DFT results

Rb5AuO2Po (P4/mmm) was studied in vdW-DF-cx, where its calculated widest gap near the Fermi level equals 1.094 eV and its calculated gap between filled and empty levels equals 1.094 eV.

Ga2B3P5 (Imm2) was studied in r2SCAN+D3(BJ), where its calculated widest gap near the Fermi level equals 0.352 eV and its calculated gap between filled and empty levels equals 0.352 eV.

Within DSH, a neutral Vac_O center (site 2 of 4) in Ge1 Mg2 O8 Si2 (No. 12) (calculated in a cell of 26 atoms) is found to have a calculated widest gap near the Fermi level of 6.699 eV and a calculated gap between filled and empty levels of 6.699 eV.

Within hybrid DFT (HSE06), In2 N4 Sc1 Y1 (No. 99) is found to have a calculated widest gap near the Fermi level of 1.612 eV and a calculated gap between filled and empty levels of 1.612 eV.

Within PBEsol0, Rh substituting for W in CaWO4 (I41/a) (25% Rh) (remark: doubtful: this method may have relaxed the cell to another structure than the given one) is found to have a calculated widest gap near the Fermi level of 2.592 eV, a calculated gap between filled and empty levels of 2.592 eV and a largest spin moment on one atom of 0.337 μB.

A Sb_Mg center in Mg1 O2 (No. 205) (1 in every 16 substituted) was studied in hybrid DFT (HSE06), where its calculated widest gap near the Fermi level equals 3.201 eV, its calculated gap between filled and empty levels equals 0.000 eV, its net spin moment of the cell equals 1 μB and its largest spin moment on one atom equals 0.089 μB. Experimentally, Mg1 O2 (Pa-3) has an optical gap of 4.41 eV (nanostructure, UV-Vis absorption).

Within hybrid DFT (HSE06), a Bi_Sb center (site 1 of 3) in Ga1 In5 P3 Sb3 (No. 156) (1 in every 9 substituted) is found to have a calculated widest gap near the Fermi level of 0.209 eV and a calculated gap between filled and empty levels of 0.209 eV.

Within hybrid DFT (HSE06), O3 Sn1 Sr1 (No. 74) is found to have a calculated widest gap near the Fermi level of 3.544 eV and a calculated gap between filled and empty levels of 3.544 eV. In the lab, O3 Sn1 Sr1 (orthorhombic perovskite, Pnma) shows a band gap of 4.27 eV (indirect).

A 2D slab of I6 In1 Y1 was studied in hybrid DFT (HSE06), where its calculated widest gap near the Fermi level equals 2.766 eV and its calculated gap between filled and empty levels equals 2.766 eV.

kagome-staircase Ni₃V₂O₈ was studied in hybrid DFT (HSE06), where its calculated widest gap near the Fermi level equals 3.444 eV, its calculated gap between filled and empty levels equals 3.444 eV and its largest spin moment on one atom equals 1.722 μB. When it is measured, the band gap is 2.35 eV (Kagome staircase, commensurate antiferromagnetic state, single crystal, 1.6 K, optical absorption) and the ordered moment is 2.4 μB (single crystal, for Ni, 0.1 K, single-crystal neutron diffraction).

P substituting for N in MgHfN2 (R-3m) (1 in 14) was studied in PBE0, where its calculated widest gap near the Fermi level equals 2.489 eV and its calculated gap between filled and empty levels equals 2.489 eV.

Within hybrid DFT (HSE06), a neutral Vac_Ga center (site 3 of 3) in Ga5 In1 P6 (No. 3) (calculated in a cell of 24 atoms) is found to have a calculated widest gap near the Fermi level of 1.700 eV and a calculated gap between filled and empty levels of 0.000 eV.

A Zn_Mn center in Ac2 Mn1 Ni1 O6 (No. 12) (1 in every 4 substituted) was studied in hybrid DFT (HSE06) (remark: doubtful), where its calculated widest gap near the Fermi level equals 0.680 eV.

A neutral Vac_Ga center (site 1 of 4) in As1 Ga4 In4 P7 (No. 1) (calculated in a cell of 32 atoms) was studied in hybrid DFT (HSE06), where its calculated widest gap near the Fermi level equals 1.178 eV and its calculated gap between filled and empty levels equals 0.000 eV.

Within DD-r2SCANH, a W_Ta center in Ca1 N1 O2 Ta1 (No. 140) (1 in every 8 substituted) (remark: doubtful: a missing or small moment may come from starting with too little spin, or none) is found to have a calculated widest gap near the Fermi level of 1.692 eV, a net spin moment of the cell of 0.000 μB and a largest spin moment on one atom of 0.000 μB. Experiment gives undoped Ca1 N1 O2 Ta1 (alloy, Pnma) a band gap of 2.44 eV.

A 2D slab of H1 I1 O1 Pb1 was studied in hybrid DFT (HSE06), where its calculated widest gap near the Fermi level equals 3.492 eV and its calculated gap between filled and empty levels equals 3.492 eV.

Within hybrid DFT (HSE06), a Ge_Bi center in mullite-type Bi₂Al₄O₉ (1 in every 4 substituted) is found to have a calculated widest gap near the Fermi level of 1.975 eV, a calculated gap between filled and empty levels of 1.975 eV, a net spin moment of the cell of 1 μB and a largest spin moment on one atom of 0.178 μB.

Cd5 Mg1 S6 (No. 156) was studied in DFT (r2SCAN), where its calculated widest gap near the Fermi level equals 1.829 eV and its calculated gap between filled and empty levels equals 1.829 eV.

Within HSE12s, O2 Si1 (No. 12) is found to have a calculated widest gap near the Fermi level of 7.705 eV and a calculated gap between filled and empty levels of 7.705 eV. When O2 Si1 (amorphous, fused silica) is measured, the band gap is 9.0 eV (298 K).

Pb substituting for As in SrAs (P-6m2) (6.25% Pb) was studied in hybrid DFT (HSE06), where its calculated widest gap near the Fermi level equals 0.289 eV and its calculated gap between filled and empty levels equals 0.000 eV.

A Rh_Al center in Al2 C1 Ta3 (No. 213) (1 in every 8 substituted) was studied in PBEsol0 (remark: doubtful), where its calculated widest gap near the Fermi level equals 0.625 eV.

Within PBEsol+D3(BJ), Ga1 Li1 O6 Si2 (No. 15) is found to have a calculated widest gap near the Fermi level of 4.439 eV and a calculated gap between filled and empty levels of 4.439 eV.

A neutral Sc vacancy (site 2 of 2) in YSc2AlO6 (R3) (40-atom cell) was studied in HISS, where its calculated widest gap near the Fermi level equals 4.171 eV, its calculated gap between filled and empty levels equals 2.631 eV, its net spin moment of the cell equals 3 μB and its largest spin moment on one atom equals 0.563 μB.

F6 Mo1 Na1 Tl2 (No. 225) was studied in DFT (r2SCAN), where its calculated widest gap near the Fermi level equals 1.720 eV and its calculated gap between filled and empty levels equals 1.720 eV.